1. rock-salt RbBr (space group Fm-3m), (110) surface, 14.9 Å film: r²SCAN+D4 EA 1.26 eV
2. Sc5GaN6 (space group C2/m, monoclinic), (100)-oriented surface, d_slab = 13.5 Å: vdW-DF2 EA 3.32 eV
3. M'-YTaO4, (010)-oriented surface, d_slab = 5.5 Å: PBE calculated bandgap 4.68 eV; vs experimental value: bulk YTaO4 (P2/c): band gap 5.1 eV (powder, absorption edge and luminescence excitation)
4. Zr2TiN3 (space group I4/mmm), (001) surface, 13.5 Å film: r²SCAN+rVV10 (remark: doubtful: it includes the strain energy of another functional's geometry) specific surface energy 1.55 J/m2